With PET-OMat-S (machine-learned potential), we obtain for TiWO4 (No. 113) (remark: doubtful: it relaxed to a cell whose proportions differ from the given one's by over 8%) a volume of 11.6 A^3/atom.
With r2SCAN, we obtain for ZrSnGe2O8 (No. 2) a volume of 10.0 A^3/atom.
Calculations on FeTeS (No. 31) with PET-OMat-S (machine-learned potential) yield a volume of 17.4 A^3/atom.
Calculations on zinc blende GaSb (No. 216) with SevenNet-l3i5 (machine-learned potential) yield a volume of 29.3 A^3/atom.
With PBEsol, we obtain for CdHgTe2 (No. 8) a volume of 34.2 A^3/atom.
Calculations on Y2AlSi2 (No. 71) with MACE-MPA-0 (machine-learned potential) yield a volume of 20.4 A^3/atom. Measurements on it find a volume of 20.17 Å³/atom (diffraction).
Calculations on TiGeO4 (No. 44) with PET-OMat-S (machine-learned potential) yield a volume of 16.4 A^3/atom.
Calculations on Sn3S2Se3Te (No. 8) with optB88-vdW yield a volume of 27.6 A^3/atom.
Calculations on La8Sn5Pb (No. 82) with WC yield a volume of 32.8 A^3/atom.
Calculations on CsRbSnBr2I4 (No. 8) with SevenNet-0+D3(BJ) (machine-learned potential) yield a volume of 40.0 A^3/atom.
Calculations on CaSbAsO6 (No. 149) with PBEsol yield a volume of 12.5 A^3/atom.
Calculations on ZnCd3Ge2Si2O12 (No. 1) with r2SCAN yield a volume of 9.6 A^3/atom.
Calculations on Ag4Al3In (No. 187) with PBE yield a volume of 18.0 A^3/atom.
Calculations on TiPdGe (P-62m) with PET-MAD-S 1.6 (machine-learned potential) yield a volume of 15.5 A^3/atom. As measured, TiPdGe (P-62m) has a volume of 15.52 Å³/atom (293 K, diffraction).
Calculations on Sb3As (R-3m) with PET-OMat-S (machine-learned potential) yield a volume of 29.8 A^3/atom.
Calculations on Fe2TeSe3 (No. 6) with r2SCAN yield a volume of 17.7 A^3/atom.
With TPSS, we obtain for WVC (No. 156) a volume of 11.6 A^3/atom.
Calculations on Cd2STe (No. 156) with PBEsol yield a volume of 29.0 A^3/atom.
Calculations on Cs4Ga3BSe12 (P1) with PBE yield a volume of 34.3 A^3/atom.
With PBEsol, we obtain for KLi3PbO4 (No. 2) a volume of 12.3 A^3/atom. In experiments on it, the volume is 12.34 Å³/atom (diffraction).
Calculations on Hf3TiS8 (No. 10) with PET-MAD-S 1.6+D3(BJ) (machine-learned potential) yield a volume of 21.5 A^3/atom.
With PET-OMat-S (machine-learned potential), we obtain for Cd2Zn6SeS5Te2 (No. 35) a volume of 24.3 A^3/atom.
With PBE+D3(BJ), we obtain for SnS2 (P42/nmc) a volume of 25.4 A^3/atom.
Calculations on VNbSe4 (No. 65) with MACE-MPA-0 (machine-learned potential) yield a volume of 22.6 A^3/atom.
With PET-OMAD-S (machine-learned potential), we obtain for CaWO4 (I41/a) a volume of 12.8 A^3/atom. As measured, it has a volume of 13.03 Å³/atom (diffraction).
With EAM (force field), we obtain for L12 FeNi3 (No. 221) a volume of 11.1 A^3/atom. When it is measured, the volume is 11.14 Å³/atom (diffraction).
With PBEsol, we obtain for HfZrSnGeO8 (Pmmm) a volume of 11.8 A^3/atom.
With PET-OMat-S (machine-learned potential), we obtain for LiNiP (No. 129) a volume of 13.5 A^3/atom.
Calculations on Pb4Te3S (No. 221) with r2SCAN yield a volume of 33.1 A^3/atom.
With PET-OMat-S (machine-learned potential), we obtain for Sr7CaIn2Bi2 (No. 42) a volume of 40.4 A^3/atom.
Calculations on TiS2 (No. 164) with PBE+D3(BJ) yield a volume of 17.9 A^3/atom. Measurements on it find a volume of 18.96 Å³/atom (diffraction).
Calculations on YSc3O6 (R3) with MACE-MPA-0+D3(BJ) (machine-learned potential) yield a volume of 12.4 A^3/atom.